Calculated properties

[hybrid DFT (HSE06)] monoclinic Ga₂S₃ (space group Cc, monoclinic), Ge at the S position (Ge_S) (site 1 of 3), on 1 of 24 sublattice sites (remark: doubtful): computed widest gap near the Fermi level = 1.481 eV [experiment: undoped Ga2S3 (monoclinic, Cc): band gap 3.05 eV (single crystal, 300 K, thermoreflectance)]